Simulation summary

| crystal | symmetry | case | functional | remark | result | measured |
|---|---|---|---|---|---|---|
| Sr₄Al₆O₁₂S | No. 217 | - | HSE06 | - | computed minimum direct band gap 4.45 eV; computed fundamental gap including spin–orbit effects 4.44 eV | - |
| Mg₂CdS₃ | No. 43 | - | r2SCAN | - | ε_elec from r2SCAN 4.25 | - |
| Sr3Au4Ga4 | Immm | (107) surface | r2SCAN | - | surface formation energy 0.76 J/m2 | - |
| alpha-Zn₂V₂O₇ | - | - | r2SCANh | - | computed VBM–CBM gap 3.77 eV | - |
| Ti16OsC8As7 | P-6m2 | - | r2SCAN | - | ΔH_f -0.90 eV atom⁻¹ | - |
| Bi7GaV24O72 | C2 | - | HSE06 | - | computed minimum direct band gap 3.65 eV; computed fundamental gap including spin–orbit effects 3.51 eV | - |
| ordered Mg₀.₂₅Zn₀.₇₅O | No. 8 | - | an optimally tuned hybrid with spin-orbit coupling | - | computed VBM–CBM gap 4.17 eV | Mg0.25Zn0.75O (alloy, P63mc): band gap = 3.83 eV (film, optical absorption) |
| Sc5Sb4Se | Immm | - | r2SCAN | - | V/N 24.4 A^3/atom | - |
| Mg₂Sn₂AsP₃ | No. 5 | substitutional nickel impurity at the magnesium site (Ni_{Mg}) | r2SCAN+rVV10, against HSE06's band edges | - | E_C − E_D 1.64 eV; acceptor level position above E_v 1.13 eV; deepest defect level measured from the nearest band edge 0.78 eV | - |
| HfCo₃Si₂(100) | No. 12 | - | r2SCAN | - | non-dissociative H₂O adsorption energy with the r2SCAN functional -1.05 eV | - |
| Ni9O10 | P-1 | - | the filling of voids (a learned potential's choice of filling) | - | incorporated Li content x (atoms/f.u.) 1 | - |
| CaCrF4 | I4/mcm | - | r2SCAN | - | Wulff-shape surface energy Σγ_hkl A_hkl/ΣA_hkl 0.65 J/m2; Wulff area fraction of the main facet family 42 %; Wulff shape flatness 1; elongation of the Wulff shape 1.24; sphericity of the equilibrium crystal shape 0.92; formation energy E_f of 5 nm NPs -3.431 eV atom⁻¹ | - |
| MoBe₄Cd₃Sn₈P₁₆ | No. 82 | - | r2SCANh | - | computed VBM–CBM gap 0.40 eV | - |
| NiVO₄ | No. 15 | - | r2SCAN | - | theoretical density 4.35 g cm⁻³; energy relative to the most stable decomposition products 61 meV atom⁻¹; cohesion energy 5.30 eV atom⁻¹ | - |
| Sc4Rh2In5 | P2/m | (20-1) surface | r2SCAN | - | surface formation energy 1.15 J/m2 | - |
| MgHfBi | No. 139 | - | r2SCAN | - | shear elastic modulus 35 GPa; elastic modulus (E) 89 GPa | - |
| GdOF | R-3m | - | HSE06 | - | computed minimum direct band gap 6.38 eV; computed fundamental gap including spin–orbit effects 6.29 eV | - |
| NiIr₇N₁₆ | No. 1 | - | r2SCAN | - | ΔH_f 0.32 eV atom⁻¹ | - |
| CoTeO₄ | No. 14 | - | r2SCAN | - | computed minimum direct band gap 0.36 eV; computed fundamental gap including spin–orbit effects 0.34 eV | band gap = 2.42 eV (dirutile-type monoclinic, optical absorption spectroscopy) |
| KTaSBr₄(100) | No. 5 | - | HSE06, as a correction to r2SCAN+rVV10 | - | HSE06 ionization potential 7.42 eV; depth of the HSE06 conduction band minimum below the vacuum level 4.59 eV | - |
| Zr₃Pd₄(41-50) | No. 148 | - | r2SCAN+rVV10 | - | surface formation energy 1.99 J/m2 | - |
| Mg₁₆S₁₅Cl | No. 217 | - | r2SCANh | - | theoretical density 2.06 g cm⁻³; energy relative to the most stable decomposition products 95 meV atom⁻¹ | - |
| HfTi₆Sn₄ | No. 194 | - | r2SCAN | the magnetic order is undecided | magnetization M 0.05 μB/atom | - |
| Zn₂Si₂SbAs₃(001) | No. 5 | - | r2SCAN+rVV10 | may be polar | surface formation energy 1.00 J/m2 | - |
| fingerite (Cu₁₁V₆O₂₆) | - | - | r2SCAN+U | - | theoretical density 4.78 g cm⁻³; energy relative to the most stable decomposition products 6 meV atom⁻¹ | density = 4.776 g/cm³ (fingerite, from X-ray cell) |
| Nb3CP | Cmcm | (130) surface | RPBE | - | O adsorption energy (RPBE) -1.623 eV | - |
| SrHfO₃ | No. 62 | - | r2SCAN | - | V/N 13.7 A^3/atom | - |
| YTa₃N₆ | No. 11 | - | r2SCAN | - | theoretical density 10.43 g cm⁻³; energy relative to the most stable decomposition products 59 meV atom⁻¹; cohesion energy 7.02 eV atom⁻¹ | - |
| Ba2Ca(BO3)2 | C2/m | - | r2SCAN+U, scaled to measurement | - | photoluminescence (PL) emission energy of divalent manganese from r2SCAN with a Hubbard U correction 2.01 eV | - |
| Sr₂₄GaSb₈O₃(BO₃)₇ | No. 187 | - | r2SCANh | - | ΔH_f -2.55 eV atom⁻¹ | - |
| NaNi₁₆Pd₁₆Si₃₂ | No. 8 | no spin | r2SCAN | - | ΔH_f -0.40 eV atom⁻¹ | - |
| Ca₂Rh₂Sb | No. 15 | - | r2SCAN | - | bulk modulus K 79 GPa | - |